Computed values

Formula; Symmetry; Case; Theory; Remark; Calculated E_g [eV]; experimental value
VNi3(10-10); P63/mmc, #194; 8.5 Å film; HSE06; -; 0.00; -
BaIrPdO6; P312, #149; -; HSE06; doubtful; 1.47; -
Hf6FeNi; I4/mmm; (100) surface, 11.2 Å film; HSE06; -; 0.00; -
AGSe; P-4m2, #115; -; LC-ωPBE; -; 5.66; AgGaSe2 (I-42d): band gap = 1.83 eV
NiVO4; C2/c, #15; -; HSE06; -; 1.93; -
ZnO2; Fm-3m; -; mBEEF; -; 0.00; ZnO2 (Pa-3): band gap = 4.5 eV (nanostructure, optical measurement)
ordered Cd0.2Zn0.8S0.4Se0.6(11-20); R3m, #160; 6.0 Å film; HSE06; -; 2.94; -
ordered Sn0.125Si0.375Ge0.5C; Fmm2, #42; -; GW (G0W0 from PBE); -; 2.19; -
rock-salt lanthanum nitride; Fm-3m, #225; -; HSE06; -; 0.73; -
BaAg2O2; I41/amd, #141; -; PBEsol; -; 1.84; -
K2MnH6; Fm-3m; -; DD-r2SCANH; -; 5.88; -
TiNi4Cu3; I4/mmm; (100) surface, 7.3 Å film; HSE06; -; 0.00; -
HgTeSe2; C2/m, #12; -; evGW0@r2SCAN; -; 1.07; -
Ag2CuSnTe4(100); I-42m, #121; 15.3 Å film; r²SCAN; -; 0.00; -
WMnRh6; P4/mmm; -; PBEsol+DMFT; -; 0.00; -
Sr3Ir2Ga4; C2/m; (010) surface, 4.5 Å film; vdW-DF; -; 0.00; -